First-principles data

Cr3Si-type Ta3Si was studied in r2SCAN, where its DOS near E_F (about ±0.2 eV) equals 1.012 states/eV per atom.

TaRuNiAl (P4mm, No. 99) was studied in PBE, where its DOS near E_F (about ±0.2 eV) equals 0.821 states/eV per atom and its ⟨v_F⟩ equals 3.486 10⁵ m/s.

Within PBEsol, TiNbMoAl (F-43m, No. 216) (in the TiNbMoRu lattice) (remark: doubtful) is found to have a DOS near E_F (about ±0.2 eV) of 0.343 states/eV per atom and an isotropically averaged Drude plasma energy of 1.631 eV.

rock-salt scandium(III) nitride was studied in PBE+SOC, where its DOS near E_F (about ±0.2 eV) equals 0.022 states/eV per atom.

antifluorite Mg2Sn (Fm-3m) (at 1 GPa) was studied in PBEsol (remark: doubtful), where its DOS near E_F (about ±0.2 eV) equals 0.077 states/eV per atom.

Within PBE+D3(BJ), LiAu5 (F-43m, No. 216) is found to have a DOS near E_F (about ±0.2 eV) of 0.201 states/eV per atom.

Within PBE, NiAs-type scandium monotelluride (P63/mmc, No. 194) (under uniaxial strain of -2.4% in the [0001] direction) is found to have a DOS near E_F (about ±0.2 eV) of 0.794 states/eV per atom, a ⟨v_F⟩ of 3.336 10⁵ m/s, a strain energy of 1.815 meV atom⁻¹ and a uniaxial stress (tension positive) of -1.008 GPa.

Within LDA, C54 titanium disilicide (Fddd, No. 70) (at a pressure of 4 GPa) is found to have a DOS near E_F (about ±0.2 eV) of 0.355 states/eV per atom.

Within PBEsol, platinum (Fm-3m, No. 225) (under biaxial strain of +2.4% in the (001) plane, other dimensions fixed) is found to have a DOS near E_F (about ±0.2 eV) of 1.892 states/eV per atom, a ⟨v_F⟩ of 4.076 10⁵ m/s, an isotropically averaged Drude plasma energy of 8.438 eV, a bare in-plane plasma frequency ω_p,ab of 8.431 eV, an intraband plasma frequency ω_p (E ∥ c) of 8.451 eV and an orientationally averaged ρλ figure of merit of 3.605 10⁻¹⁶ Ω m². As measured, unstrained Pt (Fm-3m) has a plasma energy of 5.15 eV (Drude fit by eye to infrared optical constants). As measured, unstrained Pt (fcc, Fm-3m) has a plasma energy of 5.15 eV (optical).

Within WC, WSiC2 (P-4m2, No. 115) is found to have a DOS near E_F (about ±0.2 eV) of 0.674 states/eV per atom and a ⟨v_F⟩ of 4.072 10⁵ m/s.

TaWMoP3 (P3m1, No. 156) was studied in PBEsol, where its DOS near E_F (about ±0.2 eV) equals 0.429 states/eV per atom, its Hill shear modulus equals 139.1 GPa, its modulus of elasticity (Hill average) equals 348.6 GPa, its C11 equals 344.1 GPa, its C12 equals 138.5 GPa and its C13 equals 178.7 GPa.

CaGaO (P4/nmm, No. 129) (in the CaGaN lattice) was studied in BLYP, where its DOS near E_F (about ±0.2 eV) equals 0.267 states/eV per atom.

Within PBEsol, lutetium dihydride (Fm-3m, No. 225) (in the ScH2 lattice) is found to have a DOS near E_F (about ±0.2 eV) of 0.175 states/eV per atom, a ⟨v_F⟩ of 7.538 10⁵ m/s, an isotropically averaged Drude plasma energy of 5.516 eV and an orientationally averaged ρλ figure of merit of 12.41 10⁻¹⁶ Ω m².

TiRhAl2 (P3m1, No. 156) (in the TiAgAl2 lattice) was studied in rev-vdW-DF2, where its DOS near E_F (about ±0.2 eV) equals 0.884 states/eV per atom and its ⟨v_F⟩ equals 2.561 10⁵ m/s.

Within LDA, fcc scandium(II) hydride is found to have a DOS near E_F (about ±0.2 eV) of 0.239 states/eV per atom and a ⟨v_F⟩ of 5.526 10⁵ m/s.

A15 Nb3Au was studied in PBE, where its DOS near E_F (about ±0.2 eV) equals 1.471 states/eV per atom.

NaTaAs2 (R-3m, No. 166) was studied in r2SCAN, where its DOS near E_F (about ±0.2 eV) equals 0.288 states/eV per atom and its ⟨v_F⟩ equals 5.671 10⁵ m/s.

nickeline (nickel monoarsenide) (P63/mmc, No. 194) (under uniaxial strain of +1.5% in the [0001] direction) was studied in PBE, where its DOS near E_F (about ±0.2 eV) equals 0.522 states/eV per atom and its ⟨v_F⟩ equals 6.022 10⁵ m/s.

Within PBEsol, LaLiSi3 (I4mm, No. 107) is found to have a DOS near E_F (about ±0.2 eV) of 0.372 states/eV per atom, an isotropically averaged Drude plasma energy of 5.739 eV, a bare in-plane plasma frequency ω_p,ab of 6.812 eV, an intraband plasma frequency ω_p (E ∥ c) of 2.454 eV, an orientationally averaged ρλ figure of merit of 12.45 10⁻¹⁶ Ω m² and a basal-plane ρλ of 9.042 10⁻¹⁶ Ω m².

B1 columbium carbide was studied in r2SCAN, where its DOS near E_F (about ±0.2 eV) equals 0.353 states/eV per atom, its ⟨v_F⟩ equals 8.443 10⁵ m/s, its isotropically averaged Drude plasma energy equals 7.639 eV and its orientationally averaged ρλ figure of merit equals 7.217 10⁻¹⁶ Ω m².

alpha-elemental tin (biaxially strained by +0.8% in the (110) plane) was studied in PBEsol, where its DOS near E_F (about ±0.2 eV) equals 0.076 states/eV per atom, its Hill shear modulus equals 21.79 GPa, its modulus of elasticity (Hill average) equals 55.33 GPa, its strain energy equals 0.824 meV atom⁻¹, its average in-plane normal stress (+ tensile, − compressive) equals 0.593 GPa and its Poisson's ratio (Voigt–Reuss–Hill average) equals 0.270. Experimentally, unstrained Sn (I41/amd) has a Poisson's ratio of 0.34 (polycrystal, rolled). Experimentally, unstrained Sn (tetragonal (white tin), I41/amd) has a Young's modulus of 53 GPa. Experimentally, unstrained Sn (tetragonal, I41/amd) has a shear modulus of 18.4 GPa.

A15 Nb3Ir was studied in LDA, where its DOS near E_F (about ±0.2 eV) equals 0.673 states/eV per atom.

LaAl2Ge2 (P-3m1, No. 164) (under uniaxial strain of +1% in the [0001] direction) was studied in PBEsol, where its DOS near E_F (about ±0.2 eV) equals 0.371 states/eV per atom, its isotropically averaged Drude plasma energy equals 4.381 eV, its bare in-plane plasma frequency ω_p,ab equals 5.139 eV, its intraband plasma frequency ω_p (E ∥ c) equals 2.178 eV, its orientationally averaged ρλ figure of merit equals 17.61 10⁻¹⁶ Ω m² and its basal-plane ρλ equals 13.11 10⁻¹⁶ Ω m².

TiAg (P4/nmm, No. 129) was studied in r2SCAN, where its DOS near E_F (about ±0.2 eV) equals 0.548 states/eV per atom, its ⟨v_F⟩ equals 4.173 10⁵ m/s, its isotropically averaged Drude plasma energy equals 3.980 eV, its bare in-plane plasma frequency ω_p,ab equals 4.329 eV, its intraband plasma frequency ω_p (E ∥ c) equals 3.169 eV and its orientationally averaged ρλ figure of merit equals 13.65 10⁻¹⁶ Ω m².